DFT results

Experiment gives HgI2 (P42/nmc) a band gap of 2.1 eV (red tetragonal, 300 K).
Q: What does DFT (LDA) give for red mercury diiodide?
A: The theoretical bandgap is 0.89 eV.

Q: What does hybrid DFT (HSE06) give for ScAl2BN4 in P3m1?
A: The theoretical bandgap is 3.49 eV.

In experiments on unstrained Si3N4 (amorphous), the band gap is 5.0 eV (stoichiometric).
Q: What does HSE06@PBE give for β-trisilicon tetranitride in P6_3/m, hexagonal (shear strain of +1.5% between the [11-20] and [1-100] directions)?
A: The theoretical bandgap is 5.78 eV.

Task: estimate the DFT-PBEsol result for AgAl in R-3m, rhombohedral (under biaxial strain of -1.2% in the (0001) plane).
Answer: theoretical bandgap 0.00 eV

Q: What does vdW-DF-C09 give for Cd5STe4 in I4/mmm?
A: The theoretical bandgap is 0.00 eV.

Q: What does LAK give for Al3Ni2Rh in P-3m1, trigonal?
A: The theoretical bandgap is 0.00 eV.

Task: estimate the HSE06@PBE result for ordered Cs0.5Na1.5Se3 in Cm, monoclinic.
Answer: theoretical bandgap 1.47 eV

Task: estimate the HSE06@PBE result for GeO6Si2 in C222, orthorhombic (+2.25% (001) biaxial strain, out-of-plane dimension fixed).
Answer: theoretical bandgap 6.26 eV

Experimentally, unstrained HgCl (I4/mmm) has a band gap of 3.5 eV.
Q: What does GLLB-SC give for HgCl in I4/mmm (on the lattice of HgBr)?
A: The theoretical bandgap is 4.27 eV.

Experimentally, TiO2 (phase not stated) has a band gap of 3.0 eV (bulk).
Task: estimate the GW (G0W0 from PBE) result for fluorite titanium(IV) oxide in Fm-3m, cubic.
Answer: theoretical bandgap 2.27 eV

Q: What does DFT (LDA) give for Al3C4Ta2 in P6_3/mmc, hexagonal (in the Zr2Al3C4 lattice)?
A: The theoretical bandgap is 0.00 eV.

Q: What does rSCAN give for Al2Ga2AsPSb2 in Pm?
A: The theoretical bandgap is 0.19 eV.

In experiments on unstrained BaTiO3 (Pm-3m), the band gap is 3.41 eV (thermal gap from high-temperature equilibrium conductivity (above 600 C), conductivity minimum vs PO2).
Task: estimate the DFT-PBE result for cubic BaTiO3 in Pm-3m (-3% biaxial strain in the (111) plane).
Answer: theoretical bandgap 1.67 eV

Experimentally, SiC (R3m) has a band gap of 2.73 eV (24-layer polytype, the lowest indirect exciton gap, at an unstated temperature).
Task: estimate the DFT (LDA) result for 24R-carborundum.
Answer: theoretical bandgap 1.66 eV

Task: estimate the PBEsol0 result for GeS4Sb2 in R3m, rhombohedral (+1% uniaxial strain parallel to [0001]).
Answer: theoretical bandgap 0.89 eV

Task: estimate the GFN1-xTB (tight binding) result for Si4Ge2CSn in P3m1 (P3m1 order with 31% unlike pairs).
Answer: theoretical bandgap 0.00 eV